Simulation summary

compound	symmetry	case	functional	remark	result	expt.
Ca2NbN3	#15	-	DFT-r2SCAN	-	lattice constant a 10.36 Å; lattice constant b 6.739 Å; lattice constant c 5.954 Å; density 3.853 g/cm³; mean distance to the nearest neighbour 2.102 Å; β of the conventional cell 116.9 °	-
AlBN2	#160	neutral B on the Al site (B_Al), 52-atom cell	optPBE-vdW	-	calculated widest gap near the Fermi level 3.421 eV; calculated gap between filled and empty levels 3.421 eV	-
Y2ScRh3	-	(010) film, about 14 Å thick ({110} on the underlying cubic axes)	HISS+SOC	-	calculated band gap 0.0 eV	-
Ti3PdAl2	-	(100) film, about 10 Å thick ({110} on the underlying tetragonal axes), with Zn for the outermost Al	DFT-r2SCAN	doubtful	work function 3.8 eV	-
filled Re3B-type V3PN(1 1 0) surface	-	8.8 Å film	DFT-HSE06	-	calculated band gap 0.0 eV	bulk V3PN (filled Re3B type, Cmcm): band gap = 0 eV (a metal, no gap)
ZnBi2F12	-	neutral Bi vacancy (V_Bi) in a sheet, 30-atom cell	DFT (LDA)	doubtful	electron affinity 10.0 eV	-
Mo10B5C	Cmme	middle pair	DFT-PBEsol	-	density of states within about 0.4 eV of the Fermi level 0.541 states/eV per atom	-
Ir2CoAl4	R-3m	neutral Al vacancy (11-fold site), 28-atom cell	DFT-HSE06	-	density of states within about 0.4 eV of the Fermi level 0.387 states/eV per atom	-
SrTcO3	-	(110) film, about 10 Å thick (on the ordered crystal's own axes)	WC	-	ionization energy 3.4 eV	-
MgCd2S3(0 1 0) surface	#36	3.5 Å film	DFT-HSE06	-	ionization energy 6.6 eV	-
ScIrO4(0 0 1) surface	#14	7.0 Å film	r2SCAN+rVV10	-	surface energy 1.6 J/m2	-
Ga3Al5P4As4	#160	neutral As vacancy (V_As) (next to 4 Al), 48-atom cell	DFT-PBEsol	doubtful: the moment doesn't fit the electron count, so bands are partly filled on this k-mesh	net spin moment of the cell 0.752 μB; largest spin moment on one atom 0.091 μB	-
Ti2VSi2Ge	Cmmm	neutral Si vacancy, 36-atom cell, from the pure elements	DFT-PBEsol	-	formation energy 2.3 eV	-
Zr2TiMoC4	#2	Si-for-C substitution (Si_C) (next to 2 Mo, 1 Ti and 3 Zr), 1 in 16	DFT-r2SCAN	-	substitution energy 2.3 eV	-
Hf3Pt2Se10	#12	sheet, 2 layers	GAM	-	calculated smallest direct gap 0.776 eV	-
Hf2V3Co	#166	neutral Hf on the vanadium site (Hf_V), 24-atom cell	r2SCAN+rVV10+SOC	-	density of states within about 0.4 eV of the Fermi level 0.915 states/eV per atom	-
SnTe2	#164	neutral Sn on the Te site (Sn_Te), 27-atom cell, Te-rich	PET-MAD-S 1.6 (machine-learned potential)	doubtful: it includes the strain energy of another functional's geometry	formation energy 0.7 eV	-
Hf6ZrTi2	P6/mmm	-	DFT-PBEsol	-	density of states within about 0.2 eV of the Fermi level 0.917 states/eV per atom; shear modulus (Hill average) 58.27 GPa; Young's modulus (Hill average) 149.2 GPa; elastic constant C11 199.1 GPa; elastic constant C12 83.64 GPa; elastic constant C13 55.14 GPa	-
Ag3AsO4	#218	-	DFT-r2SCAN	-	volume 14 Å³/atom	volume = 14.31 Å³/atom (diffraction)
YLu2ScO6	#146	neutral Lu vacancy (V_Lu) (site 2 of 2), 30-atom cell	DFT-PBEsol	-	net spin moment of the cell 3 μB; largest spin moment on one atom 0.450 μB	-
CdHg2STe2	#8	Zn-for-Cd substitution (Zn_Cd), 1 in 6	DFT-r2SCAN	-	substitution energy 0.0 eV	-
Ti2Fe2IrRhAl2	#115	neutral Ti on the Rh site (Ti_Rh), 32-atom cell	MS1	-	calculated gap between filled and empty levels 0.000 eV	-
Sb3AsTe3	#12	neutral Te vacancy (V_Te) (site 2 of 3), 42-atom cell, from the pure elements	optPBE-vdW	doubtful: it includes the strain energy of another functional's geometry	formation energy 1.4 eV	-
Ti2Ag	#139	Pd-for-Ag substitution (Pd_Ag), 1 in 9	r2SCAN+SOC	-	substitution energy -1.1 eV	-